| compound | space group | case | measured | functional | E_f [eV atom⁻¹] |
|---|---|---|---|---|---|
| NdAuSb₂ | P4/nmm | - | - | r2SCAN+rVV10 | -0.81 |
| Li2TeI6 | R-3 | - | - | r2SCAN+rVV10 | -0.70 |
| Pb₂WO₅ | C2/m | - | - | r²SCAN | -1.87 |
| Ra₂WO₅ | Pna2₁ | - | - | r²SCAN | -2.86 |
| TiH₂ | P6₃/mmc | spin polarization neglected | TiH2 (Fm-3m): formation enthalpy -140 kJ/mol | r²SCAN | -0.46 |
| Cu4TeS3 | P-3m1 | - | - | r2SCAN+rVV10 | -0.20 |
| KZn(SO4)Br | P4/n | - | - | r²SCAN | -1.67 |
| Nb3P2Te2 | R-3m | - | - | r2SCAN+rVV10 | -0.69 |
| BaPt₂Ga₂ | I4/mmm | - | - | r²SCAN | -0.85 |
| CoCu₂Be₂ | I4/mmm | - | - | r2SCAN+rVV10 | -0.16 |
| PbTeO₃ | P2₁/m | - | - | r2SCAN+rVV10 | -1.22 |
| BiMnTe2I | R3m | - | - | r2SCAN+rVV10 | -0.47 |
| SrIr₂Si₂ | I4/mmm | - | - | r2SCAN+rVV10 | -0.95 |
| fergusonite-type NdTaO₄ | - | - | - | r²SCAN | -3.50 |
| LiTlMg₂Te₃ | P3m1 | - | - | r2SCAN+rVV10 | -0.89 |
| antiferroelectric NaCN | - | - | NaCN (Fm-3m): formation enthalpy -20.91 kcal/mol (298 K) | r²SCAN | -0.29 |
| NaBF4 | Pnma | - | NaBF4 (Cmcm): formation enthalpy -1844.7 kJ/mol (298 K) | r²SCAN | -3.17 |
| MnFeAl2 | P4/mmm | - | - | r²SCAN | -0.28 |
| LiAcAsH | P6̄m2 | - | - | HSE06 | -1.17 |
| TaVO5 | P4/n | - | - | r²SCAN | -2.81 |
| Pb₃SnSiS₇ | P6₃ | - | - | r2SCAN+rVV10 | -0.66 |
| CsZnSb | P63/mmc | - | - | optB86b-vdW | -0.43 |
| ZnSeO4·H2O | C2/c | - | formation enthalpy -983.07 kJ/mol for ZnSeO4(H2O) (298.15 K, solution calorimetry) | r2SCAN+rVV10 | -1.10 |
| CsSrF3 | I4/mcm | - | - | r2SCAN+rVV10 | -3.72 |